First-principles data

C15 NbCr2 (space group Fd-3m) by AM05 -> G (polycrystalline average) 68.6 GPa, E (polycrystalline average) 188 GPa, Poisson coefficient ν in the isotropic approximation 0.373, C11 329 GPa, C12 206 GPa, C13 206 GPa; vs experiment: shear modulus 79.6 GPa (experiment quoted from Chu et al. 1995), Young's modulus 214.1 GPa (experiment quoted from Chu et al. 1995), Poisson's ratio 0.34 (experiment quoted from Chu et al. 1995)